Simulation summary

Within vdW-DF2, La2CrO4 (I4/mmm) (remark: doubtful: it includes the strain energy of another functional's geometry) is found to have a ΔEf of -3.08 eV per atom.
HfGeN2 (P4/mmm) was studied in optB88-vdW, where its c13 equals 106.1 GPa, its c33 equals 360.7 GPa, its c44 equals 58.83 GPa, its Voigt-Reuss-Hill Poisson ratio ν_VRH equals 0.302, its vL (polycrystal) equals 5.612 km s⁻¹ and its transverse wave speed cT in a polycrystalline solid equals 2.987 km s⁻¹.
Within DFT (PBE), ScNi4As2 (P42/mnm) is found to have a volume per atom of 13.5 Å3/atom.
Fe3Sn (Fm-3m) was studied in LAK, where its calculated VBM–CBM gap equals 0.00 eV.
Within DFT (PBEsol), Nb3As (Pm-3n) is found to have a volume per atom of 16.4 Å3/atom. When Nb3As (P42/n) is measured, the volume is 17.22 Å³/atom (diffraction).
Within r²SCAN+D3(BJ), YPaO4 (I41/amd) (+4.5% biaxial strain in the (001) plane) is found to have a calculated VBM–CBM gap of 2.85 eV.
Within PBE+D3, LiAgIn2Te4 (I-4) is found to have a ΔEf of -0.55 eV per atom.
Within GFN1-xTB (tight binding), zinc-blende InAs (F-43m) (+2% biaxial strain in the (110) plane) is found to have a volume per atom of 28.7 Å3/atom. When unstrained InAs (F-43m) is measured, the volume is 27.79 Å³/atom (diffraction).